Simulation summary

| formula | space group | system | method | remark | result | observed |
|---|---|---|---|---|---|---|
| Zn2SnSiAs4 | I-4 | - | DFT (r2SCAN) | - | K0 69 GPa | - |
| Ti4Ta2Nb5 | P-1 | (03-1) surface | DFT (r2SCAN) | - | work function 4.5 eV | - |
| In2Se2Te | I41md | - | DFT (r2SCAN) | - | mean atomic volume 35 A^3/atom | - |
| C5Ti4V | I4/mmm | - | DFT (r2SCAN) | - | net spin moment 0.0 Bohr magnetons per atom | - |
| Te5Y2 | Cmcm | - | hybrid DFT (HSE06) | - | net spin moment 0.0 Bohr magnetons per atom | - |
| rhombohedral AlLaO3(11-20) | - | - | RPBE | - | DFT (RPBE) adsorption energy for H* 1.20 eV | - |
| Cs2In2Sb3 | P21/c | interstitial Cu | r²SCAN+rVV10, against HSE06's band edges | - | donor ionization energy 0.75 eV; acceptor ionisation energy (EA − EV) 0.72 eV; depth of the deepest CTL from the closest band edge 0.72 eV | - |
| BFe6Ge2 | P-62m | - | DFT (r2SCAN) | - | K0 181 GPa | - |
| GaSbSr4(101) | Pnma | - | r²SCAN+rVV10 | perhaps lowered by a distortion | surface energy 0.7 J/m² | - |
| CuO7Rb4Si2 | P-1 | - | DFT (r2SCAN) | - | Wulff shape elongation 2.26; flatness of the equilibrium crystal shape 1.29; surface area fraction of the dominant form on the equilibrium crystal shape 36 %; Wulff-shape surface energy Σγ_hkl A_hkl/ΣA_hkl 0.42 J/m²; energy of formation of a 5 nm nanocrystal -2.177 eV atom⁻¹; ECS sphericity 0.80 | - |
| RuSb | Pnma | - | r²SCAN+rVV10 | - | net spin moment 0.0 Bohr magnetons per atom | - |
| GaMg7O16V8 | P-1 | - | r²SCANh | - | maximum on-site magnetic moment 2.18 μB; saturation magnetisation μ_0M_s 0.04 T; energetic preference for ferromagnetism over the lowest-lying alternative ordering -254 meV per magnetic atom | - |
| B2OsSc | Pnma | - | r²SCAN+rVV10 | - | calculated density 9.52 g/cm3; energy above the lowest-energy combination of other phases -21 meV per atom; cohesive energy of the solid 7.09 eV atom⁻¹; density of states at the Fermi energy 0.31 per eV per atom | - |
| CaO3Te | Pnma | - | r²SCAN+rVV10 | - | rigidity modulus 38 GPa; E 97 GPa | - |
| ErTaO4 | P2/c | - | DFT (r2SCAN) | - | K0 163 GPa | - |
| BO6Sc3(011) | Pnma | - | DFT (r2SCAN) | - | surface energy 1.5 J/m² | - |
| monoclinic ErKO8W2 | - | neutral O monovacancy | DFT (r2SCAN) | 4f moments left out | total magnetic moment difference (cell with one vacancy minus perfect cell) 0.00 μB | - |
| ordered CdTe0.25S0.75 | I-42m | neutral Cd monovacancy | r²SCAN+rVV10 | - | total magnetic moment difference (cell with one vacancy minus perfect cell) 0.00 μB | - |
| F6GaRh | R-3 | - | r²SCAN0 | - | mean atomic volume 12 A^3/atom | - |
| AgSc5S8 | F-43m | - | DFT (r2SCAN) | - | calculated Eg^dir 1.70 eV | - |
| Sc3SiS2 | P-3m1 | - | DFT (r2SCAN) | - | Wulff-shape surface energy Σγ_hkl A_hkl/ΣA_hkl 0.72 J/m²; surface area fraction of the dominant form on the equilibrium crystal shape 99 %; flatness of the equilibrium crystal shape 1; Wulff shape elongation 1.01; ECS sphericity 0.81; energy of formation of a 5 nm nanocrystal -1.525 eV atom⁻¹ | - |
| In15RhS8Se16 | P1 | - | r²SCAN+rVV10 | - | rigidity modulus 9 GPa; E 22 GPa | - |
| Mg4Ag3Al | Im-3m | - | DFT (r2SCAN) | - | calculated density 5.10 g/cm3; energy above the lowest-energy combination of other phases 45 meV per atom; cohesive energy of the solid 2.52 eV atom⁻¹; density of states at the Fermi energy 0.26 per eV per atom | - |
| BaSe2 | C2/c | - | r²SCAN+rVV10 | - | mean atomic volume 33 A^3/atom | volume = 33.10 Å³/atom (diffraction) |